Calculated properties

rhombohedral Mg2Al3GaO8 (space group R-3m); SevenNet-l3i5 (machine-learned potential); formation energy: -2.76 eV per atom
monoclinic Cs2KNaAu2As2 (space group Pm); SevenNet-l3i5 (machine-learned potential); formation energy: -0.49 eV per atom
tetragonal MgYSc (space group P4/nmm); SevenNet-l3i5 (machine-learned potential); formation energy: 0.00 eV per atom
CrNi5 (space group P-62m); DFT (PBEsol); formation energy: 0.00 eV per atom
hexagonal Ti4ZnN3 (space group P63/mmc); r2SCAN meta-GGA; formation energy: -1.56 eV per atom
MnFe4Co2 (space group Fmm2); DFT (PBEsol); formation energy: 0.04 eV per atom
orthorhombic La2Ni2Au (space group Cmmm); DFT-LDA (remark: doubtful: it includes the strain energy of another functional's geometry); formation energy: -0.48 eV per atom
orthorhombic Ag2Rh2Pt5 (space group Imm2); DFT (PBEsol); formation energy: 0.10 eV per atom
trigonal CaBi2O6 (space group P-31m); HSE06 hybrid DFT; formation energy: -1.34 eV per atom
orthorhombic BaSr2Ga2Si2 (space group Immm); r2SCAN meta-GGA; formation energy: -0.57 eV per atom
Co8Li3ZnGe4 (space group I4/mmm); r2SCAN meta-GGA; formation energy: 0.09 eV per atom
orthorhombic distrontium silicide (Sr2Si) (space group Pnma); PET-OMAD-S (machine-learned potential); formation energy: -0.40 eV per atom; vs measured: formation enthalpy = -119.1 kJ/mol (powder, 298 K, Knudsen effusion mass spectrometry and weight loss)
LaZr2Sn (space group Cmcm); TM (remark: doubtful: it includes the strain energy of another functional's geometry); formation energy: -0.51 eV per atom
BaCuO4 (space group P-1); HSE06 hybrid DFT (remark: doubtful: it includes the strain energy of another functional's geometry); formation energy: -1.03 eV per atom
monoclinic InGaS2 (space group C2/c); DFT (PBEsol); formation energy: -0.56 eV per atom
rhombohedral CaLa2ZrO6 (space group R-3); r2SCAN meta-GGA; formation energy: -3.62 eV per atom
tetragonal BaPt2Ga2 (space group P4/nmm); r²SCAN+D3(BJ)+SOC; formation energy: -0.83 eV per atom
Y5Au4Al (space group P4/mmm); PET-OMat-S (machine-learned potential); formation energy: -0.79 eV per atom
trigonal manganese(II) fluorosulfate (MnS2O6F2) (space group P-3), ultrathin sheet, 1-layer; r²SCAN+rVV10; formation energy: -1.78 eV per atom
tetragonal AgCuAl2Se4 (space group I-42m); HSE06 hybrid DFT; formation energy: -0.76 eV per atom
trigonal CsNaPbF6 (space group P312); DFT-LDA (remark: doubtful: it includes the strain energy of another functional's geometry); formation energy: -2.56 eV per atom
Sr2CuS3 (space group Immm); r2SCAN meta-GGA; formation energy: -1.66 eV per atom
monoclinic ZrTiC (space group C2/m); vdW-DF-cx (remark: doubtful: it includes the strain energy of another functional's geometry); formation energy: -0.71 eV per atom
hexagonal ZrPtSi (space group P-62m); PET-MAD-S 1.6+D3(BJ) (machine-learned potential); formation energy: -1.19 eV per atom